Calculated properties

Crystal & Symmetry & Functional & Remark & Highest optical phonon frequency at Γ [cm-1] & expt. \\
\hline
η-uranium(VI) oxide & - & r2SCAN meta-GGA & without LO-TO splitting & 796 & - \\
Sr2CrF6 & #136 & r²SCAN+U & has imaginary modes; without LO-TO splitting & 444 & - \\
LuAP (LuAlO3) & #74 & r2SCAN meta-GGA & without LO-TO splitting & 776 & - \\
B33 nickel titanium & - & r2SCAN meta-GGA & without LO-TO splitting & 256 & - \\
ordered Rb0.375K0.625H & #166 & r2SCAN meta-GGA & without LO-TO splitting & 774 & - \\
LiSrBi & Pnma & r²SCAN+rVV10 & without LO-TO splitting & 325 & - \\
alpha-Sr2VO4 & I4/mmm & PBEsol+U & without LO-TO splitting & 587 & highest zone-centre phonon = 605 cm⁻¹ (polycrystal, 280 K, Lorentz fit to infrared reflectivity) \\
LaMo(PO4)2 & #164 & r²SCAN+U & has imaginary modes; without LO-TO splitting & 1139 & - \\
Y2VO4(AsO4) & #119 & r2SCAN meta-GGA & without LO-TO splitting & 912 & - \\
Ba2PdCrO6 & P-3m1 & r²SCAN+U & has imaginary modes; without LO-TO splitting & 634 & - \\
CsReOF6 & #14 & r2SCAN meta-GGA & without LO-TO splitting & 1045 & - \\
cubic strontium stannate & #221 & r2SCAN meta-GGA & without LO-TO splitting & 703 & - \\
NiTiF6 & #148 & r²SCAN+U & without LO-TO splitting & 655 & - \\
ilmenite nickel(II) titanate & - & r²SCAN+U & without LO-TO splitting & 706 & highest zone-centre phonon = 705 cm⁻¹ (powder, Raman spectroscopy) \\
AgBiS2 & R-3m & r2SCAN meta-GGA & without LO-TO splitting & 253 & - \\
erbium oxyfluoride (ErOF) & #166 & r2SCAN meta-GGA & without LO-TO splitting & 497 & - \\